{"formula": "ZnSiO3", "sg": "Amm2", "xc": "AM05+U", "computed lowest direct band-gap energy E_dir [eV]": 3.535}
{"formula": "ZnAl2SeTe3", "sg": "P1", "case": "-2.25% [001] uniaxial strain", "xc": "vdW-DF-C09", "computed lowest direct band-gap energy E_dir [eV]": 1.718}
{"formula": "CaAl2Ge2O8", "sg": "P-3", "xc": "DD-RSH-CAM", "computed lowest direct band-gap energy E_dir [eV]": 8.413}
{"formula": "MgZn3O4", "sg": "Cmmm", "case": "-0.8% [100] uniaxial strain", "expt.": "Mg0.25Zn0.75O (alloy, wurtzite, P63mc): band gap = 3.8 eV (film, 300 K, optical absorption)", "xc": "DFT-PBEsol", "computed lowest direct band-gap energy E_dir [eV]": 1.294}
{"formula": "Mg2CdZnS4", "sg": "R3m", "xc": "mBJ", "computed lowest direct band-gap energy E_dir [eV]": 3.386}
{"formula": "Sc3GaN4", "sg": "I4/mmm", "case": "lattice parameters set to Sc3InN4 values", "xc": "DFT (r2SCAN)", "computed lowest direct band-gap energy E_dir [eV]": 1.043}
{"formula": "MoN2", "sg": "P63/mmc", "case": "+2.4% uniaxial strain along [11-20], other dimensions held", "xc": "AM05", "computed lowest direct band-gap energy E_dir [eV]": 1.131}
{"formula": "Ba2ZrTiN4", "sg": "P4mm", "xc": "DD-RSH-CAM", "computed lowest direct band-gap energy E_dir [eV]": 2.392}
{"formula": "MgAg2SiTe4", "sg": "I-42m", "case": "-1% biaxial strain in the (100) plane", "xc": "DFT (r2SCAN)", "computed lowest direct band-gap energy E_dir [eV]": 0.966}
{"formula": "BaSn2S3", "sg": "C2/c", "xc": "TASK", "computed lowest direct band-gap energy E_dir [eV]": 2.613}
{"formula": "CdSb2PbO6", "sg": "R3", "xc": "DFT (r2SCAN)", "computed lowest direct band-gap energy E_dir [eV]": 1.856}
{"formula": "In3AlP3As", "sg": "Amm2", "xc": "SCAN+rVV10", "computed lowest direct band-gap energy E_dir [eV]": 1.321}